Computed values

| Crystal | Symmetry | System | Method | Remark | Result | experiment |
|---|---|---|---|---|---|---|
| C2N2 | Pbca | -2% biaxial strain in the (001) plane | HSEsol | - | calculated band gap 6.28 eV | - |
| TiTaFeNi | F-43m | - | DFT (r2SCAN) | doubtful | elastic Debye temperature 336.6 K | - |
| ZrNi2Si5 | I4/mmm | - | MACE-MPA-0 (machine-learned potential) | - | bulk modulus 112 GPa | - |
| Hg₃Cd₂Se₅ | R-3m | - | PET-OMat-S (machine-learned potential) | - | volume 24.2 Å³/atom | - |
| Pb₂Zn₃HgTe₆ | C2/m | - | DFT-PBEsol | - | volume 26.7 Å³/atom | - |
| NbMnRuGa | F-43m | - | LDA (VWN) | - | net magnetic moment 0.21 μB/atom | - |
| TaAu₆Sb | P4/mmm | - | MACE-MPA-0 (machine-learned potential) | - | elastic constant C44 13.23 GPa; Poisson's ratio (Hill average) 0.444; longitudinal speed of sound in a polycrystal 2.903 km/s; transverse speed of sound in a polycrystal 0.923 km/s; elastic Debye temperature 117.2 K | - |
| Mn₄Co₃Pd | P4/mmm | - | DFT (LDA) | doubtful: it relaxed to a cell whose proportions differ from the given one's by over 8% | calculated band gap 0.00 eV | - |
| MnGa₄ | Im-3m | - | v2-sregTM | not the ground state | density of states within about 0.2 eV of the Fermi level 0.309 states/eV per atom; spin polarisation near the Fermi level 56.84 %; largest spin moment on one atom 0.901 μB | ordered moment = 0.8 μB (for Mn, at 1.5 K, by neutron powder diffraction, on a polycrystal) |
| Pb3CdSe4 | R-3m | - | GFN1-xTB (tight binding) | - | volume 25.7 Å³/atom | - |
| chalcopyrite ZnSiP2 | I-42d | -1.6% biaxial strain in the (110) plane | hybrid DFT (HSE06) | - | volume 18.7 Å³/atom | - |
| NaFeP | P4/nmm | at 1.5 GPa | DFT-PBEsol | - | density of states within about 0.2 eV of the Fermi level 0.427 states/eV per atom | - |
| La2Ni3ZnSb4 | P-4m2 | -1% uniaxial strain along [110] | PET-OMat-S (machine-learned potential) | - | energy relative to the unstrained cell 0.496 meV/atom; uniaxial stress, positive in tension -0.757 GPa | - |
| Rb₂O₈IBr | I-4m2 | at 2.5 GPa | DFT (r2SCAN) | - | calculated smallest direct gap 3.173 eV | - |
| NiPt₂PdSi₄ | Pm | - | DFT (LDA) | - | density of states within about 0.2 eV of the Fermi level 0.276 states/eV per atom | - |
| ZnHF | Pmn2₁ | - | DFT-PBEsol | - | mean electron effective mass 0.31 m_e | - |
| LiSc₄Ir₂ | R-3m | - | DFT (LDA) | - | formation energy -0.69 eV/atom | - |
| Mn5Co3B8 | Cm | - | DFT-PBEsol | - | formation energy -0.48 eV/atom | - |
| CaPAsO6 | P312 | - | vdW-DF | doubtful: it includes the strain energy of another functional's geometry | formation energy -1.99 eV/atom | - |
| Zn4HgSeTe4 | P1 | +2.4% biaxial strain in the (001) plane, other dimensions held | Stillinger-Weber (force field) | - | energy relative to the unstrained cell 12.24 meV/atom; mean in-plane stress, positive in tension 2.791 GPa | - |
| C₁₄H₁₂Cl₆Si₂ | P-1 | - | HSE06+D3 | - | lattice constant a 6.440 Å; lattice constant b 8.660 Å; lattice constant c 9.493 Å; density 1.607 g/cm³; mean distance to the nearest neighbour 1.318 Å; shortest distance from H to its first shell of neighbours 1.082 Å | - |
| LaNi | Cmcm | - | DFT-PBEsol | - | formation energy -0.29 eV/atom | formation enthalpy = -49.6 kJ/mol (298 K, high temperature calorimetry) |
| C₇H₃F₂As | P2₁/m | - | rVV10 | - | calculated smallest direct gap 2.328 eV | - |
| Pb5CdSe3S3 | P4/mmm | - | DFT-PBEsol | without LO-TO splitting | highest zone-center phonon frequency 196 cm-1 | - |
| Ti₃Pd₂PtIn₃ | P-62m | +3.6% uniaxial strain along [0001] | DFT (r2SCAN) | - | volume 17.8 Å³/atom | - |
| KGeO | I4/mmm | - | DFT-PBEsol | - | volume 22.0 Å³/atom | - |
| Ti₄C₂PSe | P-6m2 | - | hybrid DFT (HSE06) | without LO-TO splitting | highest zone-center phonon frequency 594 cm-1 | - |
| Ga₅Al₃TeSe₇ | P3m1 | -2.25% biaxial strain in the (0001) plane | r2SCAN+D3(BJ) | - | volume 24.5 Å³/atom | - |
| AgCNSe | Pnnm | -1.2% biaxial strain in the (010) plane | SevenNet-l3i5 (machine-learned potential) | - | energy relative to the unstrained cell 0.432 meV/atom; mean in-plane stress, positive in tension -0.242 GPa | - |
| SiTe₂ | I4/mcm | - | DFT (r2SCAN) | - | density of states within about 0.2 eV of the Fermi level 0.265 states/eV per atom | - |
| Rh2Au | P-3m1 | - | r2SCAN-L | - | formation energy 0.13 eV/atom | - |
| Sr₂Cu₂O₅ | Pbam | +1.2% uniaxial strain along [100] | hybrid DFT (HSE06) | - | energy relative to the unstrained cell 0.705 meV/atom; uniaxial stress, positive in tension 1.506 GPa | - |